{"formula": "rhombohedral MnSbS3", "sg": "R-3, #148", "case": "(0001) in-plane biaxial strain of -1.6%", "xc": "rVV10", "cell length a [Å]": 6.336, "cell length c [Å]": 17.93, "mass density [g cm⁻³]": 4.361, "mean nearest-neighbour (NN) spacing [Å]": 2.409, "minimum first-shell distance around S [Å]": 2.350, "distance from sulfur to the furthest atom in its first coordination sphere [Å]": 2.949}
{"formula": "NbN", "sg": "Fm-3m", "case": "on the lattice of ZrN", "xc": "MACE-MPA-0 (machine-learned potential)", "B_0 [GPa]": 155, "experiment": "unstrained NbN (Fm-3m): bulk modulus 348 GPa"}